We ran HSE06 on the (1 0 0) surface plane of lanthanum copper cobalt phosphide (LaCuCoP$_{2}$) (I$\bar{4}$m2) (5.9 Å film) and found that its electronic DOS in a window of about ±0.2 eV centered on the Fermi energy is 0.265 states/eV per atom, its spin polarization near the Fermi level is 10.43 % and its highest spin magnetic moment among all atomic sites is 1.741 μ_B.
When In on the Ge site (InGe) (site 1 of 2) in Al$_{2}$Ge$_{2}$O$_{7}$ (P2$_{1}$/m) (1 in 8) is calculated with HSE06, the calculated largest gap near E$_{F}$ is 2.639 eV, the calculated electronic gap between occupied and empty levels is 2.639 eV, the total spin magnetic moment of the cell is 1 μ_B and the highest spin magnetic moment among all atomic sites is 0.449 μ_B.
When Mo on the Ag site (MoAg) in wurtzite-stannite SnHgAg$_{2}$Se$_{4}$ (1 in 8) is calculated with TM, the total spin magnetic moment of the cell is 1.002 μ_B and the highest spin magnetic moment among all atomic sites is 0.766 μ_B.
We ran GGA-PBEsol on the (0 1 0) surface plane of calcium palladium germanide (Ca$_{2}$Pd$_{2}$Ge) (C2/c) (11.2 Å film) and found that its specific surface energy is 1.08 J/m².
We ran GGA-PBEsol on a neutral Hf antisite on the Sn site (HfSn) (site 1 of 2) in a sheet of hafnium niobium tin sulfide (HfNbSn$_{2}$S$_{8}$) (36-atom cell) and found that its electron work function is 5.71 eV.
When Gd on the Y site (GdY) in Y-Nb-Ir compound Y$_{2}$NbIr$_{3}$ (P6$_{3}$/mmc) (1 in 12) is calculated with GGA-PBEsol, the substitution energy is 0.10 eV.
When potassium sodium chromium hydride (K$_{2}$NaCrH$_{6}$) (Fm$\bar{3}$m) is calculated with TASK, the highest spin magnetic moment among all atomic sites is 3.287 μ_B.
We ran BLYP on the (001) surface of Cu4MnSe4 (I-42m) (11.1 Å film) (remark: doubtful: it includes the strain energy of another functional's geometry) and found that its specific surface energy is 0.37 J/m².
When the (11-20) surface of LaLuO3 (P3m1) (7.5 Å film) is calculated with AM05, the CBM depth below vacuum is 0.68 eV.
When a (100) thin film of Fe-Pt-Pd-Ni compound Fe$_{4}$Pt$_{2}$Pd$_{2}$Ni (about 11 Å thick (on the ordered crystal's own axes)) is calculated with HSE06, the electron work function is 4.37 eV.
We ran SOGGA on the (11$\bar{2}$0) surface plane of hafnium titanium nitride (HfTiN) (P3m1) (6.2 Å film) (remark: doubtful: it includes the strain energy of another functional's geometry) and found that its specific surface energy is 2.58 J/m².
When the (010) surface of Sc2CuGa2 (C2/m) (4.1 Å film) is calculated with HSE06, the electronic DOS in a window of about ±0.2 eV centered on the Fermi energy is 0.520 states/eV per atom.
When palladium hafnium silicide (Pd$_{2}$Hf$_{3}$Si$_{4}$) (C2/m) is calculated with GGA-PBEsol, the E$_{form}$ is -0.81 eV per atom.
When a sheet of Bi3Te4 (R-3m) (2 layers) is calculated with HSE06+D3(BJ), the electron work function is 4.35 eV.
We ran N12 on a neutral Y interstitial (Y$_{\mathrm{i}}$) in Y-Cu-In compound YCuIn$_{5}$ (P4/mmm) (28-atom cell) and found that its electronic DOS in a window of about ±0.4 eV centered on the Fermi energy is 0.403 states/eV per atom.
We ran PBEsol+DMFT on magnesium nickel telluride (MgNi$_{2}$Te$_{3}$) (P6$_{3}$22) and found that its maximum dynamically screened moment of a d shell in the paramagnetic state is 0.199 μ_B, its maximum equal-time d-shell moment is 0.995 μ_B and its m*/m$_{band}$ is 1.514.
When the (1 0 0) surface plane of Ir-Zn compound Ir$_{3}$Zn$_{7}$ (C2/m) (13.3 Å film) is calculated with BEEF-vdW, the electronic DOS in a window of about ±0.2 eV centered on the Fermi energy is 0.330 states/eV per atom.
When the (10$\bar{1}$0) surface plane of Ta-Nb compound Ta$_{6}$Nb (R$\bar{3}$) (10.6 Å film) is calculated with HSE06, the electronic DOS in a window of about ±0.2 eV centered on the Fermi energy is 0.923 states/eV per atom.
When a (110) film of KNa2Sb (about 8 Å thick) is calculated with r²SCAN, the CBM depth below vacuum is 2.80 eV.
When a neutral vacancy on the B sublattice (VB) in MgBa$_{2}$B$_{2}$S$_{6}$ (C2/m) (33-atom cell) is calculated with r²SCAN, the calculated largest gap near E$_{F}$ is 1.667 eV and the calculated electronic gap between occupied and empty levels is 0.448 eV.
When Sb on the Bi site (SbBi) in Y-Bi compound Y$_{4}$Bi$_{3}$ (I$\bar{4}$3d) (1 in 12) is calculated with HSE03, the electronic DOS in a window of about ±0.4 eV centered on the Fermi energy is 0.881 states/eV per atom.
We ran HSE06 on strontium lithium copper oxide (SrLiCuO$_{2}$) (P$\bar{4}$m2) and found that its E$_{form}$ is -1.78 eV per atom.
We ran r²SCAN on the (11-20) surface of Hf3ZrBi2As2 (P3m1) (3.9 Å film) and found that its average nearest-neighbor distance ⟨d$_{NN}$⟩ is 2.702 angstrom, its slab thickness between the outermost nuclei is 3.503 angstrom and its shortest interatomic distance d$_{min}$ is 2.610 angstrom.
When ZrFe4Si2 (P42/mnm) is calculated with HSE06 (remark: doubtful: it includes the strain energy of another functional's geometry), the E$_{form}$ is -0.35 eV per atom.
We ran LDA on hafnium zirconium titanium arsenide (Hf$_{3}$ZrTi$_{4}$As$_{4}$) (Amm2) and found that its electronic DOS in a window of about ±0.4 eV centered on the Fermi energy is 0.578 states/eV per atom.
We ran r2SCAN+rVV10 on Li on the Cu site (LiCu) in Ag-Cu-In compound AgCuIn$_{4}$ (Cccm) (1 in 6) and found that its substitution energy is -0.52 eV.
Experimentally, SnSe (orthorhombic (GeS-type, Pnma)) has an electron affinity of 4.03 eV ((100) face, photoemission plus optical absorption). We ran r2SCAN+rVV10 on a sheet of SnSe (P21/m) (2 layers) (remark: doubtful: the cells may differ in a second way, such as a distortion that only some of them made, so their differences needn't come from the stated change) and found that its CBM depth below vacuum is 3.49 eV.
When the (11$\bar{2}$0) surface plane of Al$_{2}$Ta$_{4}$CN (P$\bar{3}$m1) (6.0 Å film) is calculated with GGA-PBEsol, the electronic DOS in a window of about ±0.2 eV centered on the Fermi energy is 0.654 states/eV per atom.
We ran HSE06 on manganese tin sulfide (Mn$_{2}$SnS$_{6}$) (C2/m) and found that its calculated largest gap near E$_{F}$ is 0.659 eV, its calculated electronic gap between occupied and empty levels is 0.659 eV and its highest spin magnetic moment among all atomic sites is 3.458 μ_B.
When Zn on the Al site (ZnAl) (site 1 of 2) in aluminum hafnium zirconium carbide (Al$_{4}$Hf$_{2}$ZrC$_{6}$) (R$\bar{3}$m) (1 in 16) is calculated with r2SCAN+SOC, the electronic DOS in a window of about ±0.4 eV centered on the Fermi energy is 0.156 states/eV per atom.
We ran r²SCAN on the (010) surface of In3GaPAs3 (Cm) (8.4 Å film) and found that its specific surface energy is 0.59 J/m².
When Bi substituting for Ge (site 2 of 3) in Ge2Si (C2221) (1 in 32) is calculated with r²SCAN, the a is 8.346 angstrom, the lattice constant b is 8.358 angstrom, the unit cell dimension c is 6.967 angstrom, the mean distance between the dopant and its 4 nearest neighbours is 2.723 angstrom and the lattice volume change on a per-atom basis is 1.535 %.